Calculated properties

Task: estimate the r2SCAN, harmonic result for Ca7Cu16MnS16 (P-3m1) (element: Mn).
Answer: lowest optical phonon at Γ (negative if imaginary) by r2SCAN 43 cm⁻¹, highest phonon at Γ without the LO shift by r2SCAN 349 cm⁻¹, lowest phonon among the waves that double the cell (negative if imaginary) by r2SCAN 29 cm⁻¹, most imaginary phonon (negative, or 0 if there is none) by r2SCAN 0 cm⁻¹, top of the phonon spectrum by r2SCAN 352 cm⁻¹ and mean phonon frequency by r2SCAN 173 cm⁻¹

Q: What does r2SCAN meta-GGA give for Mo4Nb5Ta2 (C2/m)?
A: The volume is 17.0 Å³ per atom.

Q: What does r2SCAN+rVV10 give for MnVTe3 (R-3)?
A: The largest atomic moment is 4.12 μB, the magnetisation is 0.55 T, the size of the spin polarisation at Fermi level is 93 % and the lead of parallel spins over the best other order is 22 meV per magnetic atom.

Task: estimate the r2SCAN meta-GGA result for B20 CoSi (P213).
Answer: mean energy of a set of vacancies 1.28 eV

Task: estimate the HSE06 with spin-orbit coupling where it matters, averaged at 300 K, over all directions result for BCu2InS4 (I-4).
Answer: mean hole mass in HSE06 1.28 mₑ

Q: What does HSE06 hybrid DFT give for CdInPSe (R3m)?
A: The calculated least direct gap is 1.36 eV.

Task: estimate the r2SCAN+rVV10 result for Dy3NSe3 (Pnma).
Answer: formation energy -2.17 eV per atom

Q: What does r2SCAN+rVV10 give for TlF (Pbcm)?
A: The volume is 20.4 Å³ per atom.
Experimentally, it has a volume of 21.68 Å³/atom (diffraction).

Task: estimate the r2SCAN meta-GGA result for Al2Ge2Mg (P-3m1).
Answer: formation energy -0.13 eV per atom

Q: What does r2SCAN meta-GGA give for Pd2PtP (Pnma)?
A: The calculated band gap is 0.00 eV.

Q: What does DFT (PBEsol) give for Mg16NiP16Sr7 (Cm)?
A: The volume is 22.5 Å³ per atom.

Q: What does r2SCAN meta-GGA give for CTa3Zn3 (Fd-3m)?
A: The volume is 14.2 Å³ per atom.

Q: What does r2SCAN meta-GGA give for Al31HfO48 (R3)?
A: The formation energy is -3.27 eV per atom.

Task: estimate the HSE06 hybrid DFT result for Ca8Mn8O32Si7Ti (Cm).
Answer: calculated band gap 4.16 eV

Q: What does G₀W₀@r2SCAN give for SSe2TeZn4 (I-42m)?
A: The calculated excess of the least direct gap over the band gap by G0W0, before the exciton is 0.00 eV.

Q: What does r2SCAN meta-GGA give for a (110)-oriented ordered Hg0.25Zn0.75Te surface (I-42m)?
A: The surface energy is 0.27 J/m².

Task: estimate the r2SCAN meta-GGA result for a (0001)-oriented ilmenite-type MnO3Ti surface (remark: on (0001), O next to Mn, H to O).
Answer: energy of H2O's fragments side by side in r2SCAN -0.60 eV

Q: What does r2SCAN+rVV10 give for HgTe3Zn2 (Imm2)?
A: The density is 6.57 g/cm³, the energy above competing phases is 5 meV/atom and the cohesive energy is 2.34 eV/atom.

Task: estimate the r2SCAN+rVV10 result for Tl4GeI6 (P4/mnc).
Answer: magnetic moment 0.00 μB per atom

Task: estimate the r2SCAN meta-GGA result for B2Ir3Sc (P6/mmm).
Answer: bulk modulus 273 GPa

Task: estimate the r2SCAN+U result for Ga8CrV7O24 (P-3m1).
Answer: formation energy -2.29 eV per atom

Task: estimate the r2SCAN+D4 result for GeTe (Cmcm).
Answer: shear modulus 15 GPa and Young's modulus 37 GPa
When GeTe (R3m) is measured, the shear modulus is 23.4 GPa (ultrasonic pulse-echo time of flight). When GeTe (rhombohedral, R3m) is measured, the Young's modulus is 58.5 GPa (ceramic, 300 K, derived from ultrasonic sound velocities).

Q: What does G0W0 with spin-orbit coupling give for BiScSe3 (Pnma)?
A: The calculated band gap is 1.47 eV.

Task: estimate the r2SCAN meta-GGA result for a (010)-oriented Au2Ge surface (Cmmm).
Answer: surface energy 0.39 J/m²

Q: What does r2SCAN meta-GGA give for InP (without spin polarization)?
A: The volume is 25.8 Å³ per atom.
In the lab, InP (F-43m) shows a volume of 25.41 Å³/atom (diffraction).

Task: estimate the r2SCAN meta-GGA result for a neutral oxygen monovacancy (VO) in Ca2IrO4 (P-62m) (at the O-rich extreme).
Answer: formation energy 3.69 eV

Task: estimate the RPBE result for a (110)-oriented BeSe2Zn surface (I-42d) (remark: on (110), nearest to Se and Zn).
Answer: barrier to splitting gaseous H2 in RPBE 1.17 eV, transition-state energy for splitting H2 in RPBE 1.17 eV and energy of H2's fragments side by side in RPBE 1.04 eV

Q: What does r2SCAN meta-GGA give for a (023)-oriented NPSc3 surface (Cmcm)?
A: The surface energy is 1.50 J/m².

Task: estimate the r2SCAN meta-GGA result for Mg3MoO6 (R3).
Answer: depth of the self-trapped hole's level 2.06 eV and hole self-trapping energy 0.896 eV

Q: What does r2SCAN meta-GGA give for Mo2Nb3Ti4 (P-1)?
A: The formation energy is -0.03 eV per atom.

Task: estimate the r2SCAN+rVV10 result for the (11-20) surface of Ag3Sb4Te8 (R-3m).
Answer: surface energy 0.47 J/m²

Task: estimate the r2SCAN+rVV10 result for AgAlCd2S4 (Pmn21) (elements: metals).
Answer: energy of the cheapest swap of two unlike atoms 0.31 eV